Mn2Te3Zn (P-3m1), [0001] axis strained uniaxially by -1% by PBEsol → mean atomic volume 21.8 A^3/atom
PdIn (R-3m) by PBEsol → heat of formation -0.40 eV atom⁻¹; vs lab value: PdIn (Pm-3m): formation enthalpy = -122.8 kJ/mol (powder, 320 K, liquid-tin solution calorimetry)